SnTiS₂Se₂ (P3m1) by r2SCAN+rVV10 (remark: without LO-TO splitting) → highest zone-center phonon frequency 347 cm⁻¹
scandium gallium aluminum nitride (ScGaAl₂N₄) (Pm) by PET-MAD-S 1.6 (machine-learned potential) (remark: without LO-TO splitting) → highest zone-center phonon frequency 742 cm⁻¹
magnesium zinc sulfide (MgZn₃S₄) (P3m1), under biaxial strain of +0.75% in the (0001) plane by DFT (PBEsol) (remark: without LO-TO splitting) → highest zone-center phonon frequency 384 cm⁻¹
W-Pt compound WPt₃ (I4/mmm), -2.25% biaxial (001) strain at constant perpendicular cell length by EAM (force field) (remark: without LO-TO splitting) → highest zone-center phonon frequency 171 cm⁻¹
tin silicide (SnSi₁₁) (P4̄m2), +3% biaxial (001) strain at constant perpendicular cell length by GFN1-xTB (tight binding) (remark: without LO-TO splitting) → highest zone-center phonon frequency 408 cm⁻¹
sodium copper arsenide (NaCuAs) (P6₃/mmc) by PET-MAD-S 1.6 (machine-learned potential) (remark: without LO-TO splitting) → highest zone-center phonon frequency 270 cm⁻¹
aluminum selenide (AlSe) (C2/m) by DFT-LDA (remark: without LO-TO splitting) → highest zone-center phonon frequency 456 cm⁻¹
C11b WSi₂ by rev-vdW-DF2 (remark: without LO-TO splitting) → highest zone-center phonon frequency 442 cm⁻¹ [experiment: WSi2 (I4/mmm): highest zone-centre phonon 450 cm⁻¹ (film, Raman scattering)]
Pt-Cu compound PtCu₆ (R3̄m) by PET-OMat-S (machine-learned potential) (remark: without LO-TO splitting) → highest zone-center phonon frequency 248 cm⁻¹
α-NiS (P6₃/mmc), under biaxial strain of +2.4% in the (0001) plane by DFT (PBEsol) (remark: without LO-TO splitting) → highest zone-center phonon frequency 282 cm⁻¹ [experiment: unstrained NiS (R3m): highest zone-centre phonon 370 cm⁻¹ (Raman)]
zinc-blende SiGe (F-43m), at 3 GPa by GFN1-xTB (tight binding) (remark: without LO-TO splitting) → highest zone-center phonon frequency 355 cm⁻¹ [experiment: Si0.5Ge0.5 (diamond-type random alloy, Fd-3m): highest zone-centre phonon 490 cm⁻¹ (film, 300 K, Raman scattering)]
Hf3Si3N8 (P-6) by PET-OMAD-S+D3(BJ) (machine-learned potential) (remark: without LO-TO splitting) → highest zone-center phonon frequency 973 cm⁻¹
Ti-Ir-Al compound TiIr₂Al (P4/mmm) by RPBE (remark: without LO-TO splitting) → highest zone-center phonon frequency 309 cm⁻¹
Ga5P3As2 (R3m), on the lattice of Al5P3As2 by PET-OMat-S (machine-learned potential) (remark: without LO-TO splitting) → highest zone-center phonon frequency 365 cm⁻¹
cesium indium vanadium phosphide (Cs₄InVP₄) (I222) by DFT (PBE) (remark: without LO-TO splitting) → highest zone-center phonon frequency 370 cm⁻¹
nickel palladium silicide (NiPdSi) (F4̄3m), using the PtPdSi cell parameters by DFT (PBE) (remark: without LO-TO splitting) → highest zone-center phonon frequency 277 cm⁻¹